First-principles data

InScAg₂S₄ (I4̄, No. 82), superlattice period 1 + 1 by DFT (r2SCAN) -> average electron effective mass 0.39 m_0
In2SeSH2 (Pm), 2 + 2 superlattice by r²SCAN+D3(BJ) -> average electron effective mass 0.30 m_0
MgSnSi2O6, sheet, two layers, parallel, Sn over Mg by HSE12 (remark: doubtful) -> ionisation energy 3.21 eV
cadmium dibromide, 2D sheet, 2L, parallel orientation, Br eclipsing Br by PBEsol+D3 -> ionisation energy 7.32 eV
scandium sesquiselenide, 2D sheet, bilayer, parallel stacking, Se over Sc by DFT (LDA) -> conduction band minimum below the vacuum level 5.17 eV
GaPd (Pm3̄m, No. 221) by MS2 -> ΔHf -0.63 eV atom⁻¹ [expt.: GaPd (P213): formation enthalpy = -143 kJ/mol (give or take 0.024, by high-temperature direct synthesis calorimetry)]
NbTaB₃ (Amm2, No. 38), superlattice period 1 + 1 by DFT (LDA) (remark: doubtful: it includes the strain energy of another functional's geometry) -> ΔHf -0.82 eV atom⁻¹
NiCoSi₂ (P2₁, No. 4) by DFT (r2SCAN) -> a 4.411 Å, b 4.416 Å, c-axis lattice parameter 4.420 Å, mass per unit volume 6.705 g/cm3, average nearest-neighbor distance 2.312 Å, cell angle beta (conventional cell) 90.25 °
PbZrBa₂O₆ (C2/m, No. 12) by DFT (r2SCAN) (remark: doubtful) -> harmonic average of the effective mass of holes over crystal directions 1.938 m_0
3R-silver gallate by hybrid DFT (HSE06) -> ΔHf -1.32 eV atom⁻¹
CrPt (P4/mmm) by TM -> density of states N(E) averaged over approximately EF ± 0.4 eV 0.998 states/eV per atom, DOS spin polarization near EF 28.68 %, maximum atom-resolved spin moment 0.949 Bohr magnetons [expt.: CrPt (CuAu (L1_0) type, P4/mmm): ordered moment = 2.24 μB (for Cr, 298 K, neutron diffraction)]
NbTaGa (P63/mmc) by SevenNet-0 (machine-learned potential) -> atomic volume 17.2 Å³/atom
PbCoMnZr (F4̄3m, No. 216) by PET-OMat-S (machine-learned potential) (remark: not the ground state) -> Poisson's ratio νH in the Hill approximation 0.319, polycrystalline longitudinal sound velocity 4.718 km s⁻¹, polycrystalline shear wave velocity 2.433 km s⁻¹, elastic Debye temperature θD 321.2 K
BiHfTe, 2D sheet, bilayer, parallel stacking, Te over Hf by SG4 (remark: doubtful) -> work function φ 4.54 eV
PdNiB (P4/mbm, No. 127), superlattice period 1 + 1 by r²SCAN+rVV10 -> ΔHf -0.14 eV atom⁻¹
CoIr₂Mn (P4/mmm, No. 123) by mBEEF -> density of states N(E) averaged over approximately EF ± 0.4 eV 0.941 states/eV per atom, DOS spin polarization near EF 16.50 %, maximum atom-resolved spin moment 3.197 Bohr magnetons
Heusler AlCo₂Nb by WC -> magnetization M 0.50 Bohr magnetons per atom [expt.: saturation moment per atom = 0.3375 μB]
V₅Nb₅Ta₂ (P2/m, No. 10), superlattice period 1 + 1 by PET-OMat-S (machine-learned potential) -> B0 166 GPa
Mg₂SrAsP (Cmmm, No. 65), superlattice period 1 + 1 by DFT (r2SCAN) -> average electron effective mass 0.29 m_0
Ir₆WNb (P6̄m2, No. 187), superlattice period 1 + 1 by DFT (r2SCAN) -> mass per unit volume 20.21 g/cm3, average nearest-neighbor distance 2.725 Å, a 5.537 Å, c-axis lattice parameter 4.427 Å, mean bond length at the W site for 12-fold coordination 2.749 Å, mean bond length at the Nb site for 12-fold coordination 2.757 Å
C15 Cr₂Nb by DFT (r2SCAN) (remark: doubtful: two programs disagree under PBEsol) -> absorption index k at 589 nm 4.532
BiSnIn₄Au₄ (P3m1, No. 156), superlattice period 2 + 2 by DFT (r2SCAN) -> ΔHf -0.05 eV atom⁻¹
La₆LuYO₂ (Pmma, No. 51), superlattice period 2 + 2 by DFT (r2SCAN) -> ΔHf -1.24 eV atom⁻¹
GaGd₃O (Pm3̄m, No. 221) by PBEsol+SOC -> magnetization M 4.18 Bohr magnetons per atom
Sc2AlGaN4 (Pm), 3 + 3 superlattice by TASK (remark: doubtful) -> harmonic average of the effective mass of holes over crystal directions 1.615 m_0
Fe2RbSe2 (I4/mmm) by hybrid DFT (HSE06) -> magnetization M 1.40 Bohr magnetons per atom
Zr2CoNiGe2 (Pmc21), 1 + 1 superlattice by MS-B86bl (remark: doubtful: it includes the strain energy of another functional's geometry) -> ΔHf -0.80 eV atom⁻¹
Ni₅Mn (Amm2, No. 38) by DFT (r2SCAN) -> mass per unit volume 8.744 g/cm3, average nearest-neighbor distance 2.459 Å, a 4.046 Å, b 2.544 Å, c-axis lattice parameter 12.86 Å, mean bond length at the Ni site for 12-fold coordination 2.496 Å
SnFe₄Mn₂Si (P4/mmm, No. 123), superlattice period 1 + 1 by rMS-RPBEl (remark: doubtful: it includes the strain energy of another functional's geometry) -> ΔHf -0.12 eV atom⁻¹
AgCuCaSr₃Sb₂ (Pmm2, No. 25), superlattice period 1 + 1 by MACE-MPA-0 (machine-learned potential) -> atomic volume 30.0 Å³/atom
Cu₂SiGeAs₂Te₂ (R3m, No. 160), superlattice period 2 + 2 by DFT (r2SCAN) -> ΔHf -0.04 eV atom⁻¹
GaAuCuLaGe (Imm2, No. 44), superlattice period 3 + 3 by hybrid DFT (HSE06) -> computed VBM–CBM gap 0.00 eV